DFT results

[r²SCAN+rVV10] Ti2VMo2 (R-3m): compression modulus = 176 GPa
[r2SCAN meta-GGA] SrAu4Zn6 (P-6m2), (21-31) surface: surface energy σ = 0.9 J m-2
[r2SCAN meta-GGA] NdIrGeSi (Cmcm, no. 63): a* minus b* in the CIE L*a*b* colour space = -9.4
[r2SCAN meta-GGA] (131) Ti₃W₁₃ surface (Amm2, no. 38): surface energy σ = 3.5 J m-2
[r2SCAN meta-GGA] Nb₃SiN (Cmcm, no. 63): total magnetic moment per atom = 0.0 Bohr magnetons per atom
[r²SCAN+rVV10] Sr₂SiS₄ (P2₁/m, no. 11): total magnetic moment per atom = 0.0 Bohr magnetons per atom
[Boltzmann equation in r²SCAN+rVV10, with Hf's mass set to 118.7] HfSeS (P3m1, no. 156), temperature: 300, mass of: Hf, mass: 118.7: orientation-averaged phonon thermal conductivity at room temperature from the Boltzmann transport equation using r²SCAN and a modified mass for one element = 10.79 W m-1 K-1, maximum directional κL at room temperature from the r2SCAN phonon Boltzmann transport equation with one element's mass modified = 14.90 W m-1 K-1, κ_lat along the lowest-conductivity axis (T = 300 K, BTE, r²SCAN, mass of one atomic species changed) = 2.56 W m-1 K-1, κL,max/κL,min at room temperature (r²SCAN, BTE, mass of one element modified) = 5.82, isotopically pure average lattice thermal conductivity at room temperature (r2SCAN, BTE, one element's mass changed) = 10.89 W m-1 K-1, mean phonon Γ/ω at room temperature (r2SCAN BTE, atomic mass of one species altered) = 2.58 %
[Boltzmann equation in r²SCAN] Sc₂IrO₆ (P4₂/mnm, no. 136): relative coherence contribution to the lattice thermal conductivity at room temperature (BTE, r2SCAN) = 3.00 %, mean fractional phonon linewidth at room temperature from r²SCAN Boltzmann transport calculations = 1.60 %
[r²SCAN+rVV10] Ba₂LaBiO₆ (C2/m, no. 12): mean atomic volume = 17 Å3/atom
[r2SCAN meta-GGA] VCoAs (Pnma): calculated density = 7.95 g/cm^3, energy relative to competing phases = -1 meV/atom, energy of cohesion = 4.53 eV per atom
[r2SCAN meta-GGA] Sr₂NiSi (R3m, no. 160) (remark: the magnetic order is undecided): max. atomic moment = 0.09 Bohr magnetons, magnetization = 0.01 T, magnitude of the spin polarization at the Fermi level = 11 %, energy change from FM to the most stable non-FM ordering = 0.0 meV per magnetic atom
[HSE06 hybrid DFT] As2S5 (Pccn): E_form = -0.1 eV per atom [measured: As2S5 (phase not stated): formation enthalpy -146 kJ/mol (298 K)]
[Boltzmann equation in PET-OMat, on a structure that the potential relaxed and DFT didn't] MnPd₅S (P4/mmm, no. 123), temperature: 300: average phonon linewidth-to-frequency ratio at room temperature from the Boltzmann transport equation with a machine-learned interatomic potential = 4.12 %, coherence fraction κC/κL at room temperature (MLIP, BTE) = 10.63 %, four-phonon scattering fraction for heat-carrying phonons at room temperature (BTE, MLIP) = 8.8 %, phonon MFP at 50% of cumulative κL at room temperature from the Boltzmann transport equation with an MLIP = 4.7 nm
[r2SCAN meta-GGA] chalcopyrite AgAlS₂: lattice contribution to the thermal conductivity along a at room temperature (Boltzmann transport, r2SCAN functional) = 1.14 W m-1 K-1, b-axis lattice thermal conductivity at room temperature from the Boltzmann transport equation with r2SCAN = 1.14 W m-1 K-1, κL along c at room temperature (r2SCAN-BTE) = 1.08 W m-1 K-1, thermal-conductivity-weighted median phonon mean free path at room temperature from r2SCAN BTE calculations = 5.2 nm, isotropic average of the lattice thermal conductivity tensor at room temperature without isotopic disorder (phonon Boltzmann equation, r2SCAN meta-GGA) = 1.12 W m-1 K-1, four-phonon scattering fraction for heat-carrying modes at room temperature from the Boltzmann transport equation with r2SCAN = 30.9 %
[r2SCAN meta-GGA] ScAl3N4 (Cm): r2SCAN high-frequency relative permittivity = 4.81
[r²SCAN+rVV10] Y₁₀In₃Bi₃ (P-62m, no. 189): Ep,mid/Ep,max of the three principal plasma energies = 1, fraction of incident solar radiation absorbed by a flat surface = 51 %, daylight transmittance at a film thickness of 10 nm = 30 %, plasmonic quality factor −ε1/ε2 at 633 nm = 0.00, reflectance R at λ = 633 nm = 50 %, difference in %R between polarizations (λ = 633 nm) = 1 points
[r²SCAN+rVV10] Pd4SbAs (Cmc21): total magnetic moment per atom = 0.0 Bohr magnetons per atom
[HSE06 hybrid DFT] VO (Pmmn, no. 59) (remark: without scattering by spins): aa component of the lattice thermal conductivity tensor at room temperature (phonon Boltzmann equation, DFT-HSE06) = 67.70 W m-1 K-1, b-axis lattice thermal conductivity at room temperature (HSE06, phonon BTE) = 57.92 W m-1 K-1, HSE06 lattice thermal conductivity κ_lat in the c direction at room temperature from the phonon Boltzmann equation = 49.38 W m-1 K-1, Tr(κL)/3 of the isotope-pure crystal at room temperature from the phonon Boltzmann equation with HSE06 = 58.37 W m-1 K-1, largest principal value of the lattice thermal conductivity tensor at room temperature (HSE06, phonon BTE) = 67.70 W m-1 K-1
[r2SCAN meta-GGA] Y5SbSe4 (Immm), (105) surface: E_vac − EF = 2.9 eV
[r2SCAN meta-GGA] SmPdSn (Pnma): mean atomic volume = 23 Å3/atom [measured: volume 22.48 Å³/atom (diffraction)]
[r2SCAN meta-GGA] Mn6Si2B (P-62m), no spin: calculated density = 7.23 g/cm^3, energy of cohesion = 3.81 eV per atom, total DOS at the Fermi energy = 1.682 per eV per atom
[r²SCAN+U] CuMg2V2O8 (P21/c): calculated direct gap Eg^dir = 2.29 eV
[r2SCAN meta-GGA] (10-11) Mg₂PtGa surface (P6₃/mmc, no. 194): surface energy σ = 1.2 J m-2
[r2SCAN meta-GGA] Ca₃InO (Pm-3m, no. 221) (remark: the magnetic order is undecided): max. atomic moment = 0.11 Bohr magnetons, magnetization = 0.03 T, magnitude of the spin polarization at the Fermi level = 9 %